Calculated properties

Crystal  Symmetry  System  Theory  Remark  Result  lab value
arsenic monosulfide (AsS)  P63/mmc  external pressure of 4.5 GPa  TASK  doubtful  average band velocity magnitude at E_F 10.52 10⁵ m/s  -
RbO4Cl  P42/nmc  -  LDA  doubtful  hole effective mass (harmonic mean over directions) 2.929 m_e  -
TiTaCo4Ni2  Pmm2  -  PET-OMat-S (machine-learned potential)  -  polycrystalline shear modulus in the Voigt-Reuss-Hill approximation 110.5 GPa; modulus of elasticity (Hill average) 282.2 GPa; ν_H 0.278; polycrystalline P-wave velocity 5.922 km/s; polycrystalline transverse sound velocity 3.287 km/s; Debye temperature from elastic wave velocities 478.6 K  -
CsSrCaO6Cl  R3  -  HSE06  -  volume 15 A^3/atom  -
YPd  Cmcm  -  MACE-MPA-0 (machine-learned potential)  -  bulk modulus B 80 GPa  -
Cu2HgSiS4  Pmn21  -  B1WC  -  calculated band gap 1.6 eV  -
CoNi5In2  I4/mmm  -  r²SCAN  -  net magnetization 0.4 Bohr magnetons per atom  -
UPSe  P4/nmm  -  SevenNet-l3i5 (machine-learned potential)  -  C11 162.5 GPa; C12 81.17 GPa; C13 57.94 GPa; C33 126.2 GPa; C44 -66.79 GPa  -
Gd2O2Te  I4/mmm  -  PBEsol  -  volume 19 A^3/atom  volume = 19.67 Å³/atom (diffraction)
CaTiN2O8  P-3  -  r²SCAN  -  C13 50.19 GPa; C33 114.3 GPa; C44 44.51 GPa; ν_H 0.239; polycrystalline P-wave velocity 6.631 km/s; polycrystalline transverse sound velocity 3.881 km/s  -
Zn5In2S8  I-4m2  -  r²SCAN  -  formation energy per atom -0.9 eV/atom  -
Pd6SbTe2  I4mm  external pressure of 7.5 GPa  PBEsol  -  volume 18 A^3/atom  -
RbMg4Bi3  P4/mmm  -  MN12-L  -  hole effective mass (harmonic mean over directions) 0.518 m_e  -
NbFeIrNi  Pmmm  spin-parallel state  PBEsol  -  density of states within about 0.4 eV of the Fermi energy 0.654 states/eV per atom; spin polarization around the Fermi energy -36.89 %; largest atomic spin magnetic moment 1.717 μB  -
TiCoCu  P4/nmm  -  PBEsol  -  formation energy per atom -0.2 eV/atom  -
Sc2PSe  Pmmn  -  TPSS  -  density of states within about 0.2 eV of the Fermi energy 0.333 states/eV per atom  -